1. CaBePH (P3m1): DFT (r2SCAN) mass density 2.49 g/cm^3, energy relative to competing phases -94 meV/atom, cohesive energy of the solid 3.79 eV atom⁻¹
2. CaAl2S4 (Fddd): DFT (r2SCAN) theoretical bandgap 3.9 eV; vs experiment: optical gap 4.83 eV (at 13 K, by optical absorption, on a single crystal)
3. Mn5Ge (Cmmm): DFT (r2SCAN) bulk modulus 73 GPa
4. PrCuGe2 (Cmcm), (001) surface: DFT (r2SCAN) WF 3.8 eV
5. Dy5Pb3N (P63/mcm): r2SCAN+rVV10 (remark: 4f moments left out) total magnetic moment per atom 0.0 μB per atom
6. CuTa2S4 (P3m1): r2SCAN+rVV10 ΔHf -1.1 eV atom⁻¹
7. SrAuAl6 (P4/mmm): OFR2 total magnetic moment per atom 0.0 μB per atom
8. Ba2NF (R-3m): r2SCAN+rVV10 bulk modulus 56 GPa
9. Sc2HfN2 (R-3m): DFT (r2SCAN) bulk modulus 143 GPa
10. HfTa3N6 (P21/m): DFT (r2SCAN) total magnetic moment per atom 0.0 μB per atom
11. TbPt3Zn2 (P63/mmc): DFT (r2SCAN) ΔHf -0.9 eV atom⁻¹
12. Mn3FeSi4 (R3), (11-23) surface: DFT (r2SCAN) surface formation energy 1.9 J m⁻²
13. ZrBe3 (Pmmn): the RPA on formation and cohesion (on r2SCAN's orbitals) (remark: from hcp Zr) RPA formation energy -0.19 eV atom⁻¹
14. CaMg3O4 (Cmmm): the RPA on formation and cohesion (on r2SCAN's orbitals) RPA cohesive energy 4.95 eV atom⁻¹, RPA formation energy -3.01 eV atom⁻¹
15. CsNaZn3O4 (Cm): DFT (r2SCAN) bulk modulus 89 GPa
16. Li4BeF6 (Cc): hybrid DFT (HSE06) theoretical minimum direct band gap 10.30 eV
17. (111) Nb3Ni3C surface (Fd-3m): DFT (r2SCAN) surface formation energy 2.3 J m⁻²
18. colquiriite-type LiCaCrF6: r2SCAN+U V/N 12 A^3/atom
19. (101) FeCo4Ga surface (C2/m): DFT (r2SCAN) WF 4.8 eV
20. (11-2) Na13Pb2 surface (P-1): DFT (r2SCAN) surface formation energy 0.3 J m⁻²
21. Cd2Ge2Sb3N (C2): DFT (PBEsol) V/N 25 A^3/atom
22. Zn3BeS4 (R3m): G0W0 from r2SCAN, before the exciton theoretical G0W0 band gap without excitonic effects 4.10 eV
23. zinc-blende GaSb (F-43m): derived from the RPA on a second structure type (on r2SCAN's orbitals) unsigned energy difference vs. the rock salt polymorph (RPA) 276 meV/atom
24. Na2UO4 (Pccn): r2SCANh ΔHf -2.8 eV atom⁻¹; vs experiment: formation enthalpy -1880 kJ/mol (at 298 K, by solution calorimetry)